vacancy-ordered double perovskite Cs2PtCl6, -1.5% biaxial strain in the (001) plane / WC / calculated min. direct gap: 1.901 eV [expt.: unstrained Cs2PtCl6 (Fm-3m): optical gap = 2.16 eV (powder)]
trigonal ZrSnSe4 (space group P-3m1), on the lattice of ZrSnS4 / r²SCAN / calculated min. direct gap: 1.055 eV
hexagonal LaCl3 / revPBE / calculated min. direct gap: 3.829 eV [expt.: band gap = 7.0 eV]
zinc-blende ZnO / PBEsol0 / calculated min. direct gap: 2.551 eV [expt.: band gap = 3.27 eV (zinc blende)]